DFT results

Compound & Symmetry & Case & Theory & Result & experiment \\
\hline
SnZrSr$_2$O$_6$ & Pmna & - & revTPSS & calculated smallest valence-to-conduction band gap at the same k-point 2.725 eV & - \\
Ni3Sb & P63/mmc & +1.5% biaxial strain in the (0001) plane & r2SCAN meta-GGA & calculated bandgap energy 0.00 eV & - \\
Ge2Si & I4/mmm & - & LAK & DOS within ~0.2 eV of E$_F$ 0.374 states/eV per atom; mean magnitude of the group velocity on the Fermi surface 13.19 10⁵ m/s & - \\
w-BN & - & uniaxial strain ∥ [1$\bar{1}$00]: -2.4% & DFT (PBE) & cell length a 2.512 angstrom; lattice parameter c 4.230 angstrom; volumetric mass density 3.518 g/cm³; ⟨d$_{NN}$⟩ 1.540 angstrom; shortest B–neighbor distance in the first coordination shell 1.540 angstrom; largest B–ligand distance in the first coordination shell 1.583 angstrom & unstrained BN (wurtzite (B4), P63mc): a = 2.55, c = 4.215 Å (X-ray powder diffraction); unstrained BN (wurtzite, P63mc): density = 3.48 g/cm³ (300 K) \\
K2TaNbO6 & Fm-3m & - & r2SCAN meta-GGA & mean atomic volume 12.9 Å³/atom & - \\
AlInPAs & R3m & - & B3PW91 & calculated bandgap energy 2.36 eV & - \\
Nb$_2$SeTe$_3$ & - & two-dimensional structure, uniaxial strain ε$_{xx}$ = -0.8%, x ∥ shortest lattice vector & WC & DOS within ~0.2 eV of E$_F$ 0.912 states/eV per atom & - \\
MoNbGe$_2$Si$_2$ & F222 & uniaxial strain ∥ [100]: -2.25% & r2SCAN meta-GGA & DOS within ~0.2 eV of E$_F$ 0.404 states/eV per atom; strain energy 8.042 meV atom⁻¹; uniaxial stress σ (positive in tension) -7.776 GPa & - \\
Al$_2$CuCo & R3m & ε$_{biax}$ = +1% in the (10$\bar{1}$0) plane & EAM (force field) & strain energy 1.217 meV atom⁻¹; average in-plane stress (tensile positive) 1.364 GPa & - \\
Ge$_2$Sc$_2$Te$_5$ & Cm & - & MACE-MPA-0 (machine-learned potential) & formation energy -0.69 eV/atom & - \\
chalcopyrite InLiS$_2$ & - & - & PBE0@PBE & calculated bandgap energy 3.89 eV & InLiS2 (orthorhombic, Pna21): band gap = 3.57 eV (direct) \\
Ni$_3$CuRb$_2$F$_{12}$ & R$\bar{3}$m & - & r2SCAN meta-GGA & maximum spin magnetic moment on a single atom 1.450 Bohr magnetons & - \\
Ta$_2$O$_5$ & I4/mmm & - & PET-OMAD-S (machine-learned potential) & mean atomic volume 18.8 Å³/atom & Ta2O5 (Pmmm): volume = 12.73 Å³/atom (diffraction) \\
HfSc3N4 & Pm-3m & - & DFT (PBEsol) & mean atomic volume 11.2 Å³/atom & - \\
CdPt$_2$YP & P4/nmm & - & DFT (PBE) & calculated bandgap energy 0.00 eV & - \\
PdIrTi$_6$ & P$\bar{6}$m2 & - & DFT (PBEsol) & formation energy -0.32 eV/atom & - \\
InAl$_2$N$_3$ & P$\bar{3}$m1 & - & PBEsol+D3 & calculated bandgap energy 2.28 eV & - \\
B2 MgLi & - & - & revPBE & mean atomic volume 20.9 Å³/atom & - \\
CdCl$_2$ & Pnnm & - & PW91 & mean atomic volume 26.0 Å³/atom & CdCl2 (R-3m): volume = 24.94 Å³/atom (diffraction) \\
tetragonal SrSnO3 & I4/mcm & - & DFT (PBEsol) & cell length a 5.669 angstrom; lattice parameter c 8.254 angstrom; volumetric mass density 6.367 g/cm³; ⟨d$_{NN}$⟩ 2.162 angstrom; shortest O–neighbor distance in the first coordination shell 2.056 angstrom; largest O–ligand distance in the first coordination shell 2.064 angstrom & SrSnO3 (perovskite, Pnma): density = 6.434 g/cm³ (from unit-cell volume) \\
Cr$_2$FeSe$_4$ & C2/m & +3% biaxial strain parallel to (010), zero out-of-plane strain & DFT-LDA & ⟨d$_{NN}$⟩ 2.365 angstrom; shortest Se–neighbor distance in the first coordination shell 2.334 angstrom; largest Se–ligand distance in the first coordination shell 2.636 angstrom & - \\
GeSi4C5 & R3m & on the lattice of SnSi4C5 & GFN1-xTB (tight binding) & hole eff. mass (directional harmonic avg.) 0.901 mₑ & - \\
Pb$_5$P & R32 & - & DFT (PBEsol) & volumetric mass density 10.84 g/cm³; ⟨d$_{NN}$⟩ 3.346 angstrom; cell length a 5.845 angstrom; lattice parameter c 16.57 angstrom; mean distance between the phosphorus site and the 12 closest atoms 3.369 angstrom & - \\
Sn$_3$Ge$_3$N$_8$ & R3 & ε$_{biax}$ = -1.6% in the (0001) plane & DFT (PBEsol) & strain energy 5.490 meV atom⁻¹; average in-plane stress (tensile positive) -3.963 GPa & - \\